According to DFT-r2SCAN, NaAgPb2F11 (P-1) has a volume of 15.5 Å³ per atom.
According to r²SCAN+U, Cr2WO6 (P312) has a volume of 10.3 Å³ per atom. Experimentally, Cr2WO6 (P42/mnm) has a volume of 10.35 Å³/atom (diffraction).
According to DFT-r2SCAN, orthorhombic chromium vanadate (Cmcm) has a formation energy of -2.50 eV per atom.
At the r²SCAN+rVV10 level, 1T-tantalum diselenide shows a density of 8.48 g/cm³, a cohesive energy of 5.49 eV/atom and a states at Fermi level of 0.53 per eV per atom. When it is measured, the density is 8.569 g/cm³ (1T).
At the r²SCAN+rVV10 level, V3AsCl3 (R-3m) shows a theoretical least direct gap of 0.95 eV.
According to r²SCAN+rVV10, ZrRhBi (F-43m) has a net magnetic moment of 0.00 μB per atom.
According to DFT-r2SCAN, Ni3Be (P4/mmm) has a formation energy of -0.19 eV per atom.
According to the learned potential PET-MAD, at its own relaxed structure and not DFT's, Mg2OCl2 (I4/mmm) has a volume, as a learned potential alone relaxes it of 19.09 Å³ per atom, a formation energy, as a learned potential alone relaxes it of -2.278 eV per atom and an energy above rivals, as a learned potential alone relaxes it of 214 meV per atom.